DFT results

MgAgAlSe3 in Cm, -2% uniaxial strain along [010] by DFT (PBEsol) => theoretical band gap 0.71 eV
Ni4La2Sb2CN in C2/m, +1.5% uniaxial strain along [010] by HSE03 => theoretical band gap 0.00 eV
Zn2PtPd3Ca4 in C2 by hybrid DFT (HSE06) => theoretical band gap 0.00 eV
GaAg2Ca3 in P4/mmm, +1% biaxial strain in the (100) plane by HISS => theoretical band gap 0.00 eV
AlB3As4 in R3m, +2% uniaxial strain along [1-100] by HSE12 => theoretical band gap 0.90 eV
CuSc5Se6S2 in R3m, +0.5% biaxial strain in the (0001) plane by hybrid DFT (HSE06) => theoretical band gap 1.98 eV
Na2ZnGeTe4 in I-4 by DFT (r2SCAN) => theoretical band gap 1.32 eV
Au6MnHf in C2/m, +2.4% uniaxial strain along [010] by HISS => theoretical band gap 0.00 eV
Sn4SeS3Te4 in Cm by HSE06+D3(BJ) => theoretical band gap 0.00 eV
Eu2HgSeTe2 in I4/mmm by hybrid DFT (HSE06) (remark: doubtful: it relaxed to a cell whose proportions differ from the given one's by over 8%) => theoretical band gap 0.27 eV
C6H15Cl3CuN2O in Pna21, at 0.5 GPa by HSE06+D3(BJ) => theoretical band gap 3.26 eV
Zn3Cd2MgTe6 in Cm by mBJ => theoretical band gap 2.07 eV
Ga2Au2Co in P3m1 by DFT (r2SCAN) => theoretical band gap 0.00 eV
Sc2Y5LaO12 in P1, at 6 GPa by hybrid DFT (HSE06) => theoretical band gap 6.16 eV
chalcopyrite-type ZnSiP2, +1.6% biaxial strain in the (001) plane by TASK => theoretical band gap 1.86 eV [lab value: unstrained ZnSiP2 (I-42d): band gap = 2.07 eV (experimental pseudodirect gap quoted from Landolt-Börnstein)]
AlIn2N3 in I4/mmm by HISS+SOC => theoretical band gap 2.75 eV
Al5GaCo6 in Cmmm, +1% biaxial strain in the (001) plane, other dimensions held by hybrid DFT (HSE06) => theoretical band gap 0.00 eV
Al2Ni4IrRuC in P4/mmm by hybrid DFT (HSE06) => theoretical band gap 0.00 eV
Zn3Hg4MgTe8 in P3m1 by hybrid DFT (HSE06) => theoretical band gap 0.83 eV
NbSr4Sb3O14 in Cm by DFT (r2SCAN) => theoretical band gap 1.40 eV
1T-TiTe2, +0.5% uniaxial strain along [11-20] by HISS => theoretical band gap 0.00 eV [lab value: unstrained TiTe2 (P-3m1): band gap = 0 eV (metallic, no gap)]
Ni2PtCoSi5 in Imm2 by DFT (LDA) => theoretical band gap 0.00 eV
Mn3CoFe2 in P2/m, -1.5% biaxial strain in the (010) plane by DFT (r2SCAN) (remark: doubtful) => theoretical band gap 0.00 eV
CrNb5N6 in C2/m by HSEsol (remark: not the ground state) => theoretical band gap 0.00 eV
AuSi4As2 in C2/m, on the lattice of AuSi4P2 by hybrid DFT (HSE06) => theoretical band gap 0.00 eV
chalcopyrite CuGaTe2 in I-42d, +1.5% uniaxial strain along [100] by hybrid DFT (HSE06) => theoretical band gap 1.29 eV [lab value: unstrained CuGaTe2 (chalcopyrite, I-42d): band gap = 1.2 eV (300 K)]
Ca4GeTeSe4 in I4/m by hybrid DFT (HSE06) => theoretical band gap 1.82 eV
Al2InSc2N5 in R3m, at 1.5 GPa by DFT (PBEsol) => theoretical band gap 0.79 eV
ScZn2LiO4 in I-4 by evGW@r2SCAN => theoretical band gap 5.71 eV
Rh2Co3PtAl2 in Pmmm by HISS => theoretical band gap 0.00 eV
TeAsBr in P3m1, on the lattice of TeAsI by GW (G0W0@r2SCAN) => theoretical band gap 1.64 eV
alpha-WO3 in P4/ncc, +1.5% uniaxial strain along [001], other dimensions held by TPSSh => theoretical band gap 1.77 eV [lab value: unstrained WO3 (P21/c): band gap = 2.7 eV (indirect)]